Simulation summary

At the r2SCAN level, the (211) surface of Tb [Im-3m] (remark: perhaps lowered by a distortion) shows a surface energy of 0.88 J/m2.

According to r²SCANh, SnIn2ZnO6 [R3] has a calculated least direct gap of 2.89 eV, a calculated band gap with spin-orbit coupling of 2.84 eV, a density of 7.09 g/cm³ and an energy above competing phases of 41 meV/atom.

At the r2SCAN level, Ir6HfY5 [Cmmm] shows a density of 12.61 g/cm³, an energy above competing phases of 14 meV/atom, a cohesive energy of 6.69 eV/atom and a states at Fermi level of 0.34 per eV per atom.

According to r²SCAN+U with independent particles and r²SCAN+U's gap, VO [Pmmn] has a spread of the onset of absorption between polarisations of 0.19 eV, an electronic permittivity by independent particles of 5.81, an absorption coefficient at 589 nm of 0.00 per μm and a limiting solar efficiency of a film 50 nm thick of 1.7 %.

At the r²SCAN+rVV10 level, Al10Si2O19 [Pm] shows a bulk modulus of 129 GPa. In experiments on Al5SiO9.5 (alloy, mullite, Pbam), the bulk modulus is 169.4 GPa (single crystal, 298 K, derived from single-crystal elastic constants, Brillouin spectroscopy).

At the r2SCAN level, ordered Hf0.25Zr0.75C [Pm-3m] shows a phonon-limited resistivity at 300 K along the best direction in r2SCAN of 16.79 μΩ cm, a ratio of the highest to the lowest resistivity by direction in r2SCAN of 1.00, a phonon-limited resistivity at 77 K by Ziman's formula in r2SCAN of 0.93 μΩ cm, a rise of the phonon-limited resistivity with temperature at 300 K in r2SCAN of 0.507 % per K, a Drude lifetime of the electrons at 300 K in r2SCAN of 30.1 fs and a plasma energy in r2SCAN of 3.11 eV.

At the r²SCAN with the gap of HSE06, with independent particles level, AgMnInTe3 [Cm] shows a film's extinction coefficient k at 193 nm of 1.98 and a film's refractive index n at 193 nm of 1.87.

According to HSE06, with r²SCAN's spin-orbit correction, Sr2BaO3 [P-3m1] has a calculated band gap in the photodiode of 4.11 eV.

At the DD-r²SCANH with spin-orbit coupling level, SnCu2BaS4 [P3121] shows a calculated band gap of 1.64 eV. In the lab, it shows a band gap of 1.88 eV (UV-vis diffuse reflectance).

According to r²SCAN+U, Mn3Sr4O10 [Cmce] has a shear modulus of 61 GPa and a Young's modulus of 156 GPa.

At the G0W0 from r²SCAN level, monoclinic ScOF [P21/c] shows a calculated least direct gap by G0W0 with spin-orbit coupling of 7.58 eV and a calculated excess of the least direct gap over the band gap by G0W0 with spin-orbit coupling of 0.12 eV.

According to r²SCAN, from the optical spectrum, ordered PtIn0.5Ga0.5 [Pmmn] (wavelength: 1200, thickness: 10) has a plasma energy of the free electrons of 6.30 eV.

According to r²SCAN+rVV10, a (0001) slab of InAs2Te4 [R-3m] has a work function of 4.58 eV.

At the r²SCAN+rVV10 level, ordered W0.875Mo0.125Se2 [P-6m2] shows a formation energy of -0.63 eV/atom.

At the r2SCAN level, Ti4ScS8 [R-3m] shows a volume of 18.9 Å³/atom.

At the r2SCAN level, Al3Hf2C4 [P63/mmc] shows a shear modulus of 169 GPa and a Young's modulus of 398 GPa.